Compound, Space group, Case, Theory, Remark, Result, experimental value
La3AlC, Pm-3m, -, r2SCAN meta-GGA, -, volume 28.4 Å³/atom, -
Hf₃PtS₃Se₅, P3m1, -1% biaxial strain parallel to (0001), rVV10, doubtful: the gap is so narrow that the bands may be crossed or inverted, computed band gap 0.05 eV, -
CaAg₂In, Fm3̄m, -, PET-OMAD-S (machine-learned potential), -, longitudinal speed of sound in a polycrystal 3.467 km/s; transverse speed of sound in a polycrystal 1.651 km/s; elastic Debye temperature 201.3 K, -
Sr₂SiO₄, I4/mmm, -, r2SCAN+D3(BJ), -, energy of formation -3.15 eV/atom, Sr2SiO4 (phase not stated): formation enthalpy = -2304.5 kJ/mol (298 K)
Ag₂GaBSe₄, I4̄, fixed Ag₂InBSe₄ cell, r2SCAN meta-GGA, -, computed smallest direct gap 1.099 eV, -
CdPb₃S₃Se, R3m, -, GGA-PBEsol, -, energy of formation -0.54 eV/atom, -
PbSi4C5, P3m1, -, PET-MAD-S 1.6 (machine-learned potential), -, elastic constant C44 106.4 GPa; Poisson's ratio (Hill average) 0.208; longitudinal speed of sound in a polycrystal 8.192 km/s; transverse speed of sound in a polycrystal 4.973 km/s; elastic Debye temperature 717.5 K, -
wurtzite ZnTe, P6₃mc, -, HISS+SOC, -, computed band gap 2.32 eV, "ZnTe (P63mc): band gap = 2.3 eV (nanostructure, micro-photoluminescence of single nanowires at room temperature)"
SrCuLaSe₃, P2₁/m, -, GGA-PBEsol, doubtful, static permittivity 14.9, -
ZrCoBi, F4̄3m, uniaxially strained by +2% along [110], GGA-PBEsol, -, "energy relative to the unstrained cell 3.827 meV/atom; uniaxial stress, positive in tension 3.175 GPa", -
Pb₇HgTe₈, Pmmm, -, r2SCAN meta-GGA, -, computed smallest direct gap 0.731 eV, -
Pt2Cu, C2/c, on the lattice of Al2Cu, GGA-PBEsol, -, phonon-limited resistivity at 300 K 25.4 μΩ cm, -
AgIn₂AsTe₂, I4̄m2, -, GGA-PBEsol, -, energy of formation -0.20 eV/atom, -
VIr₂Zn, P4/mmm, -, r2SCAN meta-GGA, -, density of states within about 0.2 eV of the Fermi level 0.721 states/eV per atom; mean Fermi velocity 5.060 10⁵ m/s, -
ZnGa4P4S, R3m, +1.5% biaxial strain in the (11-20) plane, r2SCAN meta-GGA, -, static permittivity 11.2, -
ordered Cd₀.₅Hg₀.₅Te, P4̄m2, pressure: 8 GPa, GGA-PBEsol, -, volume 29.8 Å³/atom, -